DFT results

## Au (Fm3̄m, #225)
r2SCAN meta-GGA results
bulk elastic modulus: 154 GPa
experiment: bulk modulus 173.5 GPa (single crystal, from literature single-crystal elastic constants)

## TiWRh₂ (P4/mmm, #123)
PET-OMat-S (machine-learned potential) results
min. optical phonon freq. at Γ (imag. as negative): 104.2 cm⁻¹

## Zn₃CTe (P3m1, #156)
GGA-PBEsol results
electronic DOS in a window of about ±0.2 eV centered on the Fermi energy: 0.188 states/eV per atom

## CoNiCu₂ (P3m1, #156)
EAM (force field) results
bulk elastic modulus: 141 GPa

## MnGa₄ (Im3̄m, #229)
GGA-PBE results
highest spin moment of any atom: 1.031 μB
experiment: ordered moment 0.8 μB (cubic PtHg4 type, for Mn, 1.5 K, neutron powder diffraction)

## CoCuGa₆ (P6̄m2, #187)
DFT-LDA results
remark: doubtful
electronic DOS in a window of about ±0.2 eV centered on the Fermi energy: 0.425 states/eV per atom

## La₅YO₉ (R3, #146), biaxially strained by +3.6% in the (0001) plane
GGA-PBE results
perpendicular strain ε⊥ along the (0001) normal: -4.426 %

## Sn₂Zn₂S₃Se (P3m1, #156)
GW (G0W0 from PBE) results
theoretical minimum direct band gap: 1.957 eV

## ordered Hf₀.₂₅Ti₀.₇₅Si (Pmmm, #47), external pressure of 5 GPa
DFT-LDA results
electronic DOS in a window of about ±0.2 eV centered on the Fermi energy: 0.477 states/eV per atom

## Na₃V₆N₁₁ (P4bm, #100), -1% axial strain in the [100] direction
GGA-PBEsol results
directionally averaged hole effective mass (harmonic mean): 1.656 m0
energy relative to the unstrained structure: 0.279 meV/atom
uniaxial stress (+ tensile, − compressive): -0.730 GPa

## V₂FeO₆, nanosheet
HSE06 hybrid DFT results
highest spin moment of any atom: 1.124 μB

## MgFeO₃ (R3̄, #148), biaxially strained by +1.5% in the (0001) plane
CHGNet 0.3.0 (machine-learned potential) results
energy relative to the unstrained structure: 2.640 meV/atom
mean in-plane stress σ∥ (positive = tensile): 2.680 GPa